Compound & Space group & System & Functional & Cell volume per atom [Å³ per atom] & measured \\
\hline
MgSbF$_5$ & P2$_1$/c & - & DFT (LDA) & 13.1 & - \\
LiPtCd$_2$ & Fm$\bar{3}$m & - & DFT-PBE & 17.7 & - \\
PtPdSi & F$\bar{4}$3m & - & MACE-MPA-0 (machine-learned potential) & 17.5 & - \\
Bi$_5$Sb$_3$Te$_{12}$ & Pm & - & DFT-r2SCAN & 36.5 & - \\
PtIr$_2$NiSi$_4$ & Pm & - & DFT-PBE & 14.3 & - \\
NaCl-type yttrium bismuthide & - & - & DFT-r2SCAN & 31.6 & - \\
NiFe & P4/nmm & +2% biaxial strain in the (110) plane & DFT-PBE & 11.4 & unstrained NiFe (P4/mmm): volume 11.49 Å³/atom (diffraction) \\
Pb2SnNb3O9 & P-3m1 & +2% uniaxial strain along [11-20] & PET-OMAD-S (machine-learned potential) & 13.2 & - \\
Ba$_3$HfTi$_2$O$_9$ & Amm2 & - & DFT-PBEsol & 13.2 & - \\
La$_2$Au$_2$GePb & P3m1 & - & PET-MAD-S 1.6 (machine-learned potential) & 25.8 & - \\
CaAl$_2$HfO$_6$ & Imm2 & +2.4% uniaxial strain along [100] & PET-OMAD-S (machine-learned potential) & 10.0 & - \\
SnC$_2$O$_6$ & C222 & - & SevenNet-l3i5 (machine-learned potential) & 12.6 & - \\